Calculated properties

Crystal & Space group & Case & Method & Remark & Calculated smallest direct gap [eV] & measured \\
\hline
alpha-trisilicon tetranitride & - & -1.5% biaxial strain in the (0001) plane & HSE06@PBE & - & 6.488 & unstrained Si3N4 (P31c): optical gap = 5.6 eV (powder, diffuse reflectance edge) \\
Sn4Ge2HfSiO16 & Fmmm, #69 & +1.2% shear strain between [001] and [010] & LAK & - & 2.498 & - \\
Cs3ZnBr5 & I4/mcm & -3% biaxial strain in the (001) plane & DFT-LDA & - & 3.478 & - \\
Al3GaP4 & P-43m & - & DFT (PBEsol) & - & 1.539 & - \\
MgZn3O4 & P3m1, #156 & -3% uniaxial strain along [0001] & GW (G₀W₀@PBE) & - & 2.618 & Mg0.25Zn0.75O (alloy, wurtzite, P63mc): band gap = 3.8 eV (film, 300 K, optical absorption) \\
Sc2InAlO6 & P-6m2 & - & HSE06 hybrid DFT & - & 4.316 & - \\
YInN2 & I41/amd & - & WC & - & 1.214 & - \\
In2SeS & P-3m1 & - & HSE06+D3(BJ)-ATM & - & 1.341 & - \\
NiPS3 (nickel hexathiohypodiphosphate) & C2/m, #12 & +1% biaxial strain in the (001) plane & SCAN & - & 1.847 & NiPS3 (C2/m): optical gap = 1.8 eV (roughly, the onset of absorption above weak d–d peaks, between 10 and 400 K, by spectroscopic ellipsometry, on a single crystal) \\
cubic potassium zinc trifluoride & - & +1% uniaxial strain along [001] & HSE06@PBE & - & 7.780 & - \\
fluorite-type barium dichloride & - & - & DFT (PBE) & - & 5.635 & - \\
NaYbTe2 & R-3m & - & HSEsol & 4f levels left out & 3.092 & - \\
CdO (cadmium monoxide) & P63mc, #186 & - & r2SCAN meta-GGA & doubtful: the gap is so narrow that the bands may be crossed or inverted & 0.086 & CdO (Fm-3m): smallest direct gap = 2.2 eV \\
NaAg3S2 & Fd-3m, #227 & - & HSE06@PBE & - & 2.106 & - \\
In2GeSiO7 & Cm, #8 & - & DFT (PBEsol) & - & 2.472 & - \\
SrAl2SnO6 & R32, #155 & - & PBE0 & - & 2.848 & - \\
CaZnO2 & R3m, #160 & - & DFT (PBE) & - & 1.694 & - \\
AlN (aluminium nitride) & P63/mmc, #194 & - & r2SCAN+rVV10 & - & 3.082 & AlN (F-43m): smallest direct gap = 5.93 eV (film, spectroscopic ellipsometry) \\
WMoSe4 & P-6m2, #187 & - & DFT-LDA & - & 1.389 & WMoSe4 (alloy, P63/mmc): smallest direct gap = 1.6 eV (80 K, reflectance) \\
MgZnO2 & Pmmn, #59 & - & GLLB-SC & - & 4.987 & MgZnO2 (alloy, P63mc): band gap = 4.5 eV (film) \\
BiS2 (bismuth disulfide) & C2/m, #12 & +1.6% uniaxial strain along [100] & DFT (PBE) & - & 1.157 & - \\
rock-salt magnesium selenide & Fm-3m, #225 & - & r2SCAN meta-GGA & - & 3.445 & MgSe (zinc blende, F-43m): band gap = 4.05 eV (300 K) \\
SnPbSeTe & R3m, #160 & -1.2% uniaxial strain along [0001] & HSE06 hybrid DFT & - & 0.482 & - \\
tetragonal perovskite barium metatitanate & - & +2% uniaxial strain along [100] & GLLB-SC & - & 4.083 & unstrained BaTiO3 (tetragonal, P4mm): smallest direct gap = 3.05 eV (single crystal, 298 K, from k^2 extrapolation, optical absorption edge) \\